DFT results

- Rb2PbMgBr6 (C2/m): r2SCAN+rVV10 mean atomic volume 32.3 Å^3/atom
- PdICl (Pc): r2SCAN+rVV10 mean atomic volume 26.9 Å^3/atom
- cubic CeIrSi (P2₁3): r2SCAN meta-GGA mean atomic volume 21.3 Å^3/atom [lab value: volume 20.75 Å³/atom (diffraction)]
- La2MgZn2 (P4/mbm): r2SCAN meta-GGA mean atomic volume 27.0 Å^3/atom
- orthorhombic CoBrCl (Pna2₁): r2SCAN+U+rVV10 mean atomic volume 26.5 Å^3/atom
- K2SnSe2 (Pnma): r2SCAN meta-GGA mean atomic volume 34.6 Å^3/atom
- Hg3MnS2F6 (P-3m1): r2SCAN+rVV10 mean atomic volume 17.6 Å^3/atom
- rhombohedral Fe₉N₈ (R3m): r2SCAN meta-GGA mean atomic volume 10.9 Å^3/atom
- orthorhombic EuPtIn (Pnma): DFT (PBE) mean atomic volume 23.8 Å^3/atom
- tetragonal magnesium tin nitride (MgSnN₂) (I4₁/amd): r2SCAN meta-GGA mean atomic volume 11.2 Å^3/atom
- tetragonal KCuAlF₆ (P4mm): r2SCAN meta-GGA mean atomic volume 13.2 Å^3/atom
- orthorhombic disodium tellurate (Na₂TeO₄) (Pbcn): r2SCAN meta-GGA mean atomic volume 13.0 Å^3/atom [lab value: volume 13.22 Å³/atom (diffraction)]
- tetragonal RaMn₂Bi₂ (I4/mmm): r2SCAN meta-GGA mean atomic volume 31.2 Å^3/atom
- Cs2AgSb (Cmcm): r2SCAN meta-GGA mean atomic volume 42.5 Å^3/atom
- CoMnSe2 (Cm): r2SCAN+rVV10 mean atomic volume 20.6 Å^3/atom
- trigonal ZnHfN₂ (P3m1): DFT (PBE) mean atomic volume 12.3 Å^3/atom
- rhombohedral Fe₆Co₃Sn₇ (R-3m): DFT (PBE) mean atomic volume 16.6 Å^3/atom
- tetragonal Mn₂Cu₄GaAl (P4/mmm): r2SCAN meta-GGA mean atomic volume 12.9 Å^3/atom
- monoclinic Cr₃V₁₆O₂₀ (C2/m): r2SCAN+U mean atomic volume 10.4 Å^3/atom
- monoclinic vanadium dioxide (VO₂) (C2/m): r2SCAN+U mean atomic volume 9.6 Å^3/atom [lab value: VO2 (P21/c): volume 9.79 Å³/atom (diffraction)]
- tetragonal RbCdAs (P4/nmm): DFT (PBE) mean atomic volume 30.6 Å^3/atom
- rhombohedral CsHoS₂ (R-3m): r2SCAN meta-GGA mean atomic volume 28.7 Å^3/atom
- tetragonal Na₂HgMoF₄ (I4/m): r2SCAN+U mean atomic volume 18.9 Å^3/atom
- monoclinic Na₃BiO₄ (P2/c): r2SCAN meta-GGA mean atomic volume 12.9 Å^3/atom [lab value: volume 13.08 Å³/atom (diffraction)]